First-principles data

| formula | symmetry | system | method | remark | result | experiment |
|---|---|---|---|---|---|---|
| C₅Si₇ | P3m1 | under 4.5 GPa | MEAM (force field) | - | average volume per atom 11.4 Å3/atom | - |
| Cr3Si | Pm-3n | -2% biaxial strain in the (110) plane | PET-OMat-S (machine-learned potential) | - | average volume per atom 11.2 Å3/atom | unstrained Cr3Si (Pm-3n): volume = 11.81 Å³/atom (diffraction) |
| hcp lutetium | - | (0001) plane strained biaxially by +1% | optB88-vdW | - | calculated bandgap energy 0.00 eV | unstrained Lu (P63/mmc): band gap = 0 eV (a metal, no gap) |
| MgCd₄Se₂Te₃ | I4̄m2 | under uniaxial strain of +0.75% in the [110] direction | DFT-LDA | - | average volume per atom 30.7 Å3/atom | - |
| SbNbC₂ | - | isolated sheet, uniaxial ΔL/L_0 = -1.2% along the in-plane direction orthogonal to a shortest lattice vector | DFT (PBEsol) | - | average electron effective mass 0.27 m₀ | - |
| GeSn4C | Cm | - | DFT (PBEsol) | - | enthalpy of formation 0.40 eV per atom | - |
| NbPtS₂Se₂ | C2/m | in the unit cell of VPtS₂Se₂ | rVV10 | - | calculated bandgap energy 0.00 eV | - |
| HgTe | P3221 | +1% biaxial strain in the (0001) plane | DFT (r2SCAN) | - | strain energy E_s 0.442 meV/atom; average in-plane normal stress (+ tensile, − compressive) 0.209 GPa | - |
| RuWO₅ | P4/mmm | - | vdW-DF-C09 | - | calculated bandgap energy 0.00 eV | - |
| ordered AlP₀.₅Sb₀.₅ | R3m | (0001) plane strained biaxially by +1% | DFT (PBE) | - | lowest ω_opt(Γ) (< 0 if imaginary) 75.47 cm-1 | - |
| ordered WSe₀.₅Te₁.₅ | P3m1 | (0001) plane strained biaxially by +2.4% | rVV10 | - | lowest ω_opt(Γ) (< 0 if imaginary) 20.36 cm-1 | - |
| ScBN2 | P4/mmm | - | DFT (PBE) | - | average volume per atom 9.4 Å3/atom | - |
| α-germanium | - | - | CHGNet 0.3.0 (machine-learned potential) | - | average volume per atom 23.9 Å3/atom | volume = 22.64 Å³/atom (298 K, diffraction) |
| ordered Sc₀.₆Al₀.₄N | R3̄m | (0001) plane strained biaxially by -4.5% | DFT (PBE) | - | strain energy E_s 75.54 meV/atom; average in-plane normal stress (+ tensile, − compressive) -28.00 GPa | - |
| Hf₂GeSiO₈ | C2 | - | MACE-MPA-0 (machine-learned potential) | without LO-TO splitting | highest-frequency Γ mode without LO–TO splitting 977 cm-1 | - |
| Y₂AlBN₄ | Cm | - | rev-vdW-DF2 | - | average electron effective mass 0.35 m₀ | - |
| PtAs2 | Pa-3 | - | DFT (r2SCAN) | - | average volume per atom 18.1 Å3/atom | volume = 17.70 Å³/atom (diffraction) |
| Ge₃C | P6₃mc | (0001) plane strained biaxially by +2.25% | MS2 | - | density of states N(E) averaged over approximately E_F ± 0.2 eV 0.115 states/eV per atom | - |
| B6N5As | R32 | at 4.5 GPa | GW (G0W0@PBE) | - | calculated min. direct gap 2.533 eV | - |
| NaCl-type cadmium telluride | - | - | DFT (PBE) | - | average volume per atom 28.8 Å3/atom | CdTe (F-43m): volume = 34.01 Å³/atom (diffraction) |
| L12 Fe₃Ga | Pm3̄m | - | DFT (PBEsol) | - | density of states N(E) averaged over approximately E_F ± 0.2 eV 0.514 states/eV per atom; Fermi-surface average of v_F 2.614 10⁵ m/s; degree of spin polarisation around E_F -10.06 %; largest single-site spin moment (m_max) 2.300 μ_B | Fe3Ga (Fm-3m): ordered moment = 1.7 μB (for Fe) |
| Zr₂Al₃C₄ | P6₃/mmc | [0001], [112̄0] shear strain component = +3% | DFT (r2SCAN) | - | calculated bandgap energy 0.00 eV | - |
| zinc-blende indium phosphide | F4̄3m | - | GLLB-SC | - | average electron effective mass 0.07 m₀ | electron mass = 0.08 m_e (cubic) |
| NbWSi₄ | Amm2 | (010) plane strained biaxially by +0.75% | PET-OMat-S (machine-learned potential) | - | strain energy E_s 1.424 meV/atom; average in-plane normal stress (+ tensile, − compressive) 2.114 GPa | - |
| TaNb₅N₆ | Cm | (001) plane strained biaxially by -1.5% | DFT (PBE) | - | density of states N(E) averaged over approximately E_F ± 0.4 eV 0.203 states/eV per atom; strain energy E_s 10.42 meV/atom; average in-plane normal stress (+ tensile, − compressive) -10.22 GPa | - |
| TmCrC₂ | Pnma | - | DFT (PBE) | - | average volume per atom 11.4 Å3/atom | - |
| ScInO₃ | R32 | - | PW91 | doubtful: it includes the strain energy of another functional's geometry | enthalpy of formation -2.56 eV per atom | - |
| Ti₄CN₃ | C2/m | - | GFN1-xTB (tight binding) | - | bulk modulus B 243 GPa | - |
| ZnO | P4/nmm | - | r2SCAN+rVV10 | - | average volume per atom 13.1 Å3/atom | ZnO (P63mc): volume = 11.80 Å³/atom (diffraction) |
| BaSrHf₂O₆ | P4/mmm | [110], [001] shear strain component = +1.5% | DFT (PBE) | doubtful | harmonic mean of the directional hole effective masses 1.271 m₀ | - |
| In₂Ga₂P₃As | R3m | (0001) plane strained biaxially by +1.5% | PET-OMat-S+D3(BJ) (machine-learned potential) | - | average volume per atom 24.1 Å3/atom | - |
| Mn3Fe3Pb2 | P-6m2 | - | DFT (r2SCAN) | doubtful: it includes the strain energy of another functional's geometry | enthalpy of formation 0.39 eV per atom | - |